{"compound": "CuFe6Pt", "space_group": "P4/mmm", "method": "PBEsol", "theoretical band gap [eV]": 0.00}
{"compound": "α-cristobalite O2Si", "space_group": "P4_12_12", "system": "[001] axis strained uniaxially by +2%", "measured": "unstrained O2Si (P41212): highest zone-centre phonon = 1196 cm⁻¹ (powder, infrared spectroscopy)", "method": "PBEsol", "remark": "without LO-TO splitting", "top optical phonon [cm-1]": 1194}
{"compound": "Al2N4ScY", "space_group": "P2/m", "method": "PET-OMat-S (machine-learned potential)", "bulk modulus [GPa]": 201}
{"compound": "In2SSe", "space_group": "R3m", "method": "PBE+D3(BJ)", "hole mass (harmonic mean over directions) [m_e]": 0.211, "shear modulus (Hill average) [GPa]": 15.96, "Young's modulus (Hill average) [GPa]": 40.30, "elastic constant C11 [GPa]": 69.56, "elastic constant C12 [GPa]": 22.40}
{"compound": "AlInP2", "space_group": "R3m", "system": "+1% isotropic strain within the (0001) plane", "method": "vdW-DF-cx", "hole mass (harmonic mean over directions) [m_e]": 0.292}
{"compound": "AlAsBN", "space_group": "R3m", "method": "PBEsol", "bulk modulus [GPa]": 153}
{"compound": "rutile SnO2", "space_group": "P42/mnm", "system": "+3% uniaxial strain along [001], other dimensions held", "measured": "SnO2 (P42/mnm): band gap = 3.5 eV (n-type electrode)", "method": "HSE06@PBE", "theoretical band gap [eV]": 2.28}
{"compound": "In3As2Sb", "space_group": "Imm2", "method": "PBEsol+D3(BJ)", "theoretical band gap [eV]": 0.00}